Simulation summary

We ran HSE03 on LiCu3ZrTe4 (space group P-43m) (+3.6% shear strain between [001] and [110]) and found that its calculated Eg^dir is 2.417 eV and its median energy of optical excitations is 4.826 eV. When SnGeSi6 (space group I-4, #82) is calculated with HSE06 hybrid DFT, the calculated Eg^dir is 1.134 eV and the reciprocal of the direction-averaged inverse hole effective mass is 0.203 m_e. We ran MS2 on ZnCu2SiS2Se2 (space group Fmm2, #42) (P = 12 GPa) and found that its calculated Eg^dir is 1.616 eV. We ran HSE06 hybrid DFT on HgCd4Se2Te3 (space group R3m, #160) (uniaxial strain ∥ [11-20]: +2.4%) and found that its calculated Eg^dir is 0.670 eV, its strain energy Es is 2.372 meV atom⁻¹ and its uniaxial normal stress (compression negative) is 1.031 GPa. We ran CAM-B3LYP on PtS (space group P42/m, #84) (-1% biaxial strain parallel to (100)) and found that its calculated Eg^dir is 4.242 eV. Measurements on unstrained PtS (P42/mmc) find an optical gap of 0.8 eV (300 K, direct). When CaSbO3 (space group R-3) is calculated with DFT-LDA, the calculated Eg^dir is 2.069 eV. We ran GW (G0W0@r2SCAN) on Pb2SeTe (space group P3m1, #156) and found that its calculated Eg^dir is 1.487 eV. In experiments on PbSe0.5Te0.5 (alloy, Fm-3m), the band gap is 0.3 eV (300 K, optical gap). We ran HSE06 hybrid DFT on Al2CuSbSe2 (space group I-4m2, #119) and found that its calculated Eg^dir is 1.104 eV and its reciprocal of the direction-averaged inverse hole effective mass is 0.294 m_e. When Cd3MgS2Se2 (space group R3m, #160) (+2% biaxial strain parallel to (0001)) is calculated with r2SCAN+D4, the calculated Eg^dir is 0.848 eV. We ran CAM-B3LYP on orthorhombic ZrSrO3 (space group Pnma, #62) (uniaxial strain ∥ [100]: +2.4%) and found that its calculated Eg^dir is 8.534 eV, its strain energy Es is 5.527 meV atom⁻¹ and its uniaxial normal stress (compression negative) is 5.335 GPa. We ran r2SCAN+D3(BJ) on Ga4In2SeS5 (space group Cm, #8) (+5.4% shear deformation between [010] and [100]) and found that its calculated Eg^dir is 1.473 eV. We ran DD-RSH-CAM on ScSeTe (space group P-1) and found that its calculated Eg^dir is 1.360 eV.